Simulation summary

When K2CaH4 (potassium calcium hydride) (I4/mmm, No. 139) is calculated with DFT-r2SCAN, the mean atomic volume is 19.6 Å³/atom.

When the Fe-Pd compound Fe2Pd (P-3m1, No. 164) is calculated with PBEsol+SOC, the net spin moment is 1.98 μ_B/atom.

When Sc4In3N7 (I4/mmm) (at 6 GPa) is calculated with mBEEF, the theoretical lowest direct bandgap is 1.130 eV.

When CsAs4N3O6 (P6/mmm, No. 191) (+3.6% shear strain between [1-100] and [11-20]) is calculated with DFT-HSE06, the theoretical energy band gap is 3.83 eV.

When NiWO4 (nickel tungstate) (P2/c, No. 13) (-1% biaxial strain in the (010) plane) is calculated with DFT-r2SCAN, the strong-absorption edge at α = 10 × 10⁴ cm⁻¹ is 2.986 eV, the reflectance R at λ = 589 nm is 23.06 %, the refractive index at a wavelength of 589 nm is 2.846, the k at 589 nm is 0.076, the refractive index at a wavelength of 193 nm is 1.765 and the k at 193 nm is 1.247.

We ran HSE06+D3(BJ) on C20H8S2 (P2_1/c, No. 14) and found that its mean atomic volume is 10.5 Å³/atom. In experiments on it, the volume is 10.75 Å³/atom (173 K, diffraction).

We ran DFT-r2SCAN on hexagonal lanthanum oxysulfide (P-3m1, No. 164) (+3% biaxial strain in the (0001) plane) and found that its mean atomic volume is 20.5 Å³/atom. When unstrained La2O2S (P-3m1) is measured, the volume is 19.70 Å³/atom (diffraction).

We ran DFT-r2SCAN on AuNiF6 (gold nickel fluoride) (P-3, No. 147) and found that its ρ_calc is 6.100 g/cm3, its mean nearest-neighbour (NN) spacing is 1.943 Å, its unit-cell parameter a is 4.951 Å and its unit-cell parameter c is 14.22 Å.

We ran DFT-PBEsol on Pb2SnMg2Se5 (lead tin magnesium selenide) (I4mm, No. 107) and found that its effective mass of electrons is 0.11 mₑ.

When Zr4TaC3N2 (R-3m, No. 166) is calculated with DFT-PBEsol, the mean atomic volume is 12.0 Å³/atom.

When the Rh-Mg compound Rh2Mg3 (P-3m1, No. 164) (on the lattice of Rh2In3) is calculated with DFT (LDA), the DOS near EF (about ±0.2 eV) is 0.445 states/eV per atom.

When SrBaBi (I4/mmm) is calculated with DFT-PBEsol, the mean atomic volume is 39.8 Å³/atom.

We ran DFT (LDA) on the Pt-Sn compound Pt7Sn (Fm-3m, No. 225) and found that its theoretical energy band gap is 0.00 eV.

We ran DFT-r2SCAN on the Ag-Ni-Cu-Sn compound AgNi8CuSn2 (P3m1, No. 156) and found that its mean atomic volume is 12.6 Å³/atom.

We ran optB88-vdW on C8H18N2S4 (C2/m, No. 12) (remark: doubtful: it includes the strain energy of another functional's geometry) and found that its E_form is -0.15 eV atom⁻¹.

We ran DFT-r2SCAN on the Mo-Al compound Mo6Al7 (R-3m, No. 166) (+2% uniaxial strain along [0001]) and found that its theoretical energy band gap is 0.00 eV.